Calculated properties

Compound; Space group; Method; Mean atomic volume [A^3/atom]; expt.
Pb3GeO5; No. 4; PBE; 18.4; volume 16.69 Å³/atom (diffraction)